{"compound": "Sc₅AsS₄", "space_group": "#12", "method": "r2SCAN", "atomic volume [Å³/atom]": 18}
{"compound": "Ga₈Ge", "space_group": "#69", "method": "r2SCAN+rVV10", "atomic volume [Å³/atom]": 18}
{"compound": "CdAsI", "space_group": "#63", "method": "rev-vdW-DF2", "atomic volume [Å³/atom]": 34}
{"compound": "TiCoSi", "space_group": "#62", "method": "PBEsol", "atomic volume [Å³/atom]": 13}
{"compound": "Li2NiOF2", "space_group": "I4/mmm", "method": "r2SCAN+rVV10", "atomic volume [Å³/atom]": 8}
{"compound": "SbAs", "space_group": "R3m", "method": "optB86b-vdW", "atomic volume [Å³/atom]": 26, "experiment": "SbAs (R-3m): volume = 25.35 Å³/atom (diffraction)"}
{"compound": "Zn₃In₂S₆", "space_group": "#156", "method": "r2SCAN+rVV10", "atomic volume [Å³/atom]": 21, "experiment": "volume = 22.29 Å³/atom (diffraction)"}
{"compound": "Y₃GaTe₂", "space_group": "#71", "method": "r2SCAN+rVV10", "atomic volume [Å³/atom]": 28}
{"compound": "Tl3Al13S21", "space_group": "Cm", "method": "HSE06", "atomic volume [Å³/atom]": 24, "experiment": "volume = 22.85 Å³/atom (295 K, diffraction)"}
{"compound": "NaInTe₂", "space_group": "#140", "method": "HSE06", "atomic volume [Å³/atom]": 32, "experiment": "volume = 31.53 Å³/atom (diffraction)"}
{"compound": "sulvanite-type Cu₃VTe₄", "method": "r2SCAN+rVV10", "atomic volume [Å³/atom]": 25}
{"compound": "Li3Fe2F7", "space_group": "C2/c", "method": "r2SCAN+U", "atomic volume [Å³/atom]": 11}
{"compound": "C40 TiSi₂", "space_group": "#180", "method": "PBEsol", "atomic volume [Å³/atom]": 14, "experiment": "TiSi2 (Fddd): volume = 14.14 Å³/atom (diffraction)"}
{"compound": "Sr₁₅CaY₈Ta₈O₄₈", "space_group": "#82", "method": "r2SCAN", "atomic volume [Å³/atom]": 14}
{"compound": "Hg2I3Br", "space_group": "Cm", "method": "r2SCAN+rVV10", "atomic volume [Å³/atom]": 37}
{"compound": "Re4As5S4", "space_group": "F-43m", "method": "r2SCAN", "atomic volume [Å³/atom]": 19}
{"compound": "Ba₃SiS₅", "space_group": "#62", "method": "r2SCAN+rVV10", "atomic volume [Å³/atom]": 27, "experiment": "volume = 27.44 Å³/atom (diffraction)"}
{"compound": "rock-salt ScS", "method": "r2SCAN", "atomic volume [Å³/atom]": 18, "experiment": "volume = 17.23 Å³/atom (diffraction)"}
{"compound": "HfCuGeAs", "space_group": "#129", "method": "r2SCAN", "atomic volume [Å³/atom]": 16}
{"compound": "Zr₆PtSn", "space_group": "#200", "method": "r2SCAN", "atomic volume [Å³/atom]": 21}
{"compound": "Y₂Au₃Cd₃", "space_group": "#160", "method": "r2SCAN", "atomic volume [Å³/atom]": 21}
{"compound": "BaAs3", "space_group": "C2/m", "method": "HSE06", "atomic volume [Å³/atom]": 28}
{"compound": "Li₂Sn₂Se₃", "space_group": "#14", "method": "r2SCAN+rVV10", "atomic volume [Å³/atom]": 24}
{"compound": "fergusonite TbNbO₄", "method": "r2SCAN", "atomic volume [Å³/atom]": 12, "experiment": "volume = 12.99 Å³/atom (296 K, diffraction)"}